Within HISS, ScFePt<sub>2</sub> (C2/m) is found to have a net magnetic moment μ of 0.79 μ_B/atom.
Mg<sub>2</sub>ZnO<sub>3</sub> (P3m1) (external pressure of 12 GPa) was studied in r²SCAN, where its volume change equals -12.48 %.
Ge<sub>3</sub>As<sub>4</sub> (I-43d) was studied in PBEsol, where its calculated electronic band gap equals 0.00 eV.
Within PBEsol, Nb3C2As (P63/mmc) is found to have an elastic stiffness c33 of 388.3 GPa, an elastic stiffness c44 of 172.3 GPa, a Poisson's ratio from the Hill-averaged bulk and shear moduli of 0.265, an aggregate compressional wave velocity V<sub>P</sub> of 7.179 km s⁻¹, a transverse sound velocity v<sub>t</sub> of the polycrystalline aggregate of 4.062 km s⁻¹ and a θ<sub>D</sub> from elastic constants of 572.7 K.
Cd<sub>2</sub>Zn<sub>2</sub>SSe<sub>3</sub> (P3m1) was studied in r²SCAN, where its lowest q = 0 optical phonon frequency ν<sub>opt</sub> (minus sign if imaginary) equals 29.04 cm-1.
Ga<sub>5</sub>P<sub>3</sub>As<sub>2</sub> (C2) was studied in MACE-MPA-0 (machine-learned potential), where its ΔH<sub>f</sub> equals -0.41 eV per atom.
Within HSE06, Ba<sub>2</sub>AgAs (R-3m) is found to have a conduction-band effective mass of 0.33 mₑ.
As<sub>2</sub>SnSe<sub>5</sub> (P1) (in the unit cell of Sb<sub>2</sub>SnSe<sub>5</sub>) was studied in TM, where its calculated minimum direct energy gap equals 1.115 eV.
Within HSE06, τ-MnAl (P4/mmm) (-2.4% equibiaxial strain in (110), other strain components zero) is found to have an average DOS within approximately ±0.2 eV of the Fermi level of 0.326 states/eV per atom, a spin polarization P close to the Fermi level of -42.50 % and a maximum spin magnetic moment on a single atom of 3.841 Bohr magnetons. In experiments on unstrained MnAl (τ, P4/mmm), the ordered moment is 1.94 μB (for Mn).
Within HSE06, Rb3TlCl4 (I4/mmm) (-3% biaxial strain in the (100) plane) is found to have a calculated electronic band gap of 4.61 eV.
Cd2PtAg (P4/mmm) was studied in PET-MAD-S 1.6 (machine-learned potential), where its cell volume per atom equals 18.0 Å3/atom.
Within PET-OMAD-S (machine-learned potential), CdRh2Sn (Fm-3m) is found to have a ΔH<sub>f</sub> of -0.37 eV per atom.
Cd2OTe (I-42d) (+3% biaxial strain in the (001) plane, other dimensions held) was studied in r²SCAN (remark: without LO-TO splitting), where its highest optical phonon frequency at Γ equals 367 cm-1.
LiSrZrAu (F-43m) was studied in PET-MAD-S 1.6 (machine-learned potential) (remark: doubtful: the cell is unstable against strain in DFT), where its elastic stiffness c11 equals 90.48 GPa, its elastic stiffness c12 equals 41.85 GPa and its elastic stiffness c44 equals -13.68 GPa.
AlBP<sub>2</sub> (P3m1) (external pressure of 1.5 GPa) was studied in TM, where its cell volume per atom equals 15.5 Å3/atom.
L10 NiFe (P4/mmm) (ε<sub>biax</sub> = +0.5% in the (110) plane) was studied in HSE03, where its cell volume per atom equals 12.0 Å3/atom. Experimentally, unstrained NiFe (P4/mmm) has a volume of 11.49 Å³/atom (diffraction).
Al3B3As4Sb2 (P3m1) (+0.75% biaxial strain in the (0001) plane) was studied in r²SCAN (remark: without LO-TO splitting), where its highest optical phonon frequency at Γ equals 617 cm-1.
Within r²SCAN, BaSrAuBi (F-43m) is found to have an elastic stiffness c44 of 12.23 GPa, a Poisson's ratio from the Hill-averaged bulk and shear moduli of 0.291, an aggregate compressional wave velocity V<sub>P</sub> of 2.753 km s⁻¹, a transverse sound velocity v<sub>t</sub> of the polycrystalline aggregate of 1.495 km s⁻¹ and a θ<sub>D</sub> from elastic constants of 153.2 K.
Ga<sub>3</sub>AlPN<sub>3</sub> (Pm) (uniaxial [100] strain of -0.8%) was studied in r²SCAN, where its maximum first-shell bond length around phosphorus equals 2.268 Å and its average transverse strain equals 0.163 %.
CTe<sub>2</sub> (Pa-3) (external pressure of 1.5 GPa) was studied in B3LYP, where its calculated electronic band gap equals 1.87 eV.
Within LDA, NiSi<sub>2</sub>P<sub>3</sub> (Imm2) (uniaxial [100] strain of +1%) is found to have an average DOS within approximately ±0.2 eV of the Fermi level of 0.243 states/eV per atom, an elastic strain energy of 0.960 meV/atom and a uniaxial tensile stress (negative in compression) of 1.356 GPa.
Within B3LYP, Al<sub>2</sub>SnSe (I-42d) is found to have a calculated electronic band gap of 1.91 eV.
Within SG4, Y<sub>3</sub>LuGa<sub>4</sub> (Cm) is found to have an average DOS within approximately ±0.4 eV of the Fermi level of 0.786 states/eV per atom.
Within HSE06, Ga<sub>2</sub>AlB<sub>2</sub>As<sub>5</sub> (Cm) is found to have a ΔH<sub>f</sub> of -0.20 eV per atom.